{"formula": "Zr2TiVSi4", "sg": "Pmmm", "case": "at 2.5 GPa", "xc": "PET-MAD-S 1.6 (machine-learned potential)", "remark": "doubtful: the cells may differ in a second way, such as a distortion that only some of them made, so their differences needn't come from the stated change", "atomic volume [Å³ per atom]": 16}
{"formula": "titanium molybdenum tin sulfide (TiMo₂SnS₈)", "sg": "#12", "case": "ε_[100] = +2.25%, uniaxial", "xc": "GFN1-xTB (tight binding)", "remark": "doubtful: it relaxed to a cell whose proportions differ from the given one's by over 8%", "atomic volume [Å³ per atom]": 20}
{"formula": "ordered In₀.₅Al₀.₅Sb", "sg": "#156", "case": "under biaxial strain of -0.5% in the (0001) plane", "xc": "PBEsol", "atomic volume [Å³ per atom]": 32}
{"formula": "LaCuOS", "sg": "P4/nmm", "experiment": "volume = 17.00 Å³/atom (diffraction)", "xc": "r2SCAN", "atomic volume [Å³ per atom]": 17}
{"formula": "ordered SnS₀.₅Se₀.₅", "sg": "#123", "xc": "PET-OMAD-S (machine-learned potential)", "atomic volume [Å³ per atom]": 25}
{"formula": "ordered PtS₁.₄Se₀.₆", "sg": "#156", "xc": "rev-vdW-DF2", "atomic volume [Å³ per atom]": 19}
{"formula": "hafnium tungsten nitride (HfWN₂)", "sg": "#174", "case": "under biaxial strain of +2.25% in the (0001) plane", "xc": "PBE", "atomic volume [Å³ per atom]": 12}
{"formula": "WC-type vanadium carbide", "case": "under biaxial strain of +1% in the (0001) plane", "experiment": "unstrained VC (Fm-3m): volume = 9.14 Å³/atom (diffraction)", "xc": "WC", "atomic volume [Å³ per atom]": 9}